Calculated properties

We ran PBE on ZrSi3O8 in R3m (pressure: 1.5 GPa) and found that its V/N is 20.0 Å³/atom.
When Cs2LiYF6 in Fm-3m is calculated with SevenNet-0 (machine-learned potential), the V/N is 17.9 Å³/atom.
When Cd3ZnS2Se2 in Cm is calculated with MACE-MPA-0 (machine-learned potential), the V/N is 26.6 Å³/atom.
When W4FeNiB4 in C2/m ((100)-plane biaxial strain: -3%) is calculated with MACE-MPA-0 (machine-learned potential), the V/N is 10.1 Å³/atom.
We ran PBEsol on FeReS4 in P2/m and found that its V/N is 14.4 Å³/atom.
When Cs6Mn2O7 in P21/c is calculated with PBE+U, the V/N is 24.8 Å³/atom.
When GeSb2Se4 in I-4m2 is calculated with PBE, the V/N is 26.6 Å³/atom.
We ran PBEsol on KCuH3 in Pm-3m and found that its V/N is 9.9 Å³/atom.
When CoNiB in Fmmm is calculated with revTPSS, the V/N is 8.4 Å³/atom.
When Ca4CI4 in I4/mmm (at 1.5 GPa) is calculated with r2SCAN, the V/N is 28.7 Å³/atom.
We ran PBE+D3(BJ) on tetragonal tin monoxide ((001)-plane biaxial strain: +1%) and found that its V/N is 17.7 Å³/atom. When unstrained SnO (P4/nmm) is measured, the volume is 17.46 Å³/atom (diffraction).
When Pb3SnTe4 in P4/mmm is calculated with PBEsol, the V/N is 32.7 Å³/atom.
We ran PBE on Cs2TaCl6 in Fm-3m and found that its V/N is 32.9 Å³/atom. In the lab, it shows a volume of 30.10 Å³/atom (200 K, diffraction).
When Cs2SnBr2I4 in Imm2 (uniaxial strain ε = -0.8% along [001]) is calculated with PBE, the V/N is 45.9 Å³/atom.
When cubic CuTi2S4 (pressure: 1.5 GPa) is calculated with SevenNet-l3i5 (machine-learned potential), the V/N is 17.6 Å³/atom. When CuTi2S4 (Fd-3m) at ambient pressure is measured, the volume is 17.89 Å³/atom (293 K, diffraction).
When B6N5As in Cm is calculated with r2SCAN, the V/N is 7.1 Å³/atom.
We ran LDA on CuBiH4 in Cmmm (pressure: 3 GPa) and found that its V/N is 10.0 Å³/atom.
We ran PBEsol on MoFe2B4 in Immm and found that its V/N is 8.1 Å³/atom. In experiments on MoFe2B4 (Immm), the volume is 8.47 Å³/atom (diffraction).
We ran PBE on NbSiC2 in P63mc and found that its V/N is 12.4 Å³/atom.
We ran PET-OMat-S (machine-learned potential) on Nb2WCrN2 in P4mm and found that its V/N is 12.0 Å³/atom.
We ran PBE on PtCo2Al6 in Immm and found that its V/N is 15.9 Å³/atom.
When Ti3VS8 in P2/m is calculated with PBE+D3(BJ), the V/N is 17.4 Å³/atom.
We ran LDA on TiSnTe4 in P3m1 and found that its V/N is 28.3 Å³/atom.
When ScIn2GaN4 in P3m1 ((0001)-plane biaxial strain: +1.2%) is calculated with PBE, the V/N is 14.9 Å³/atom.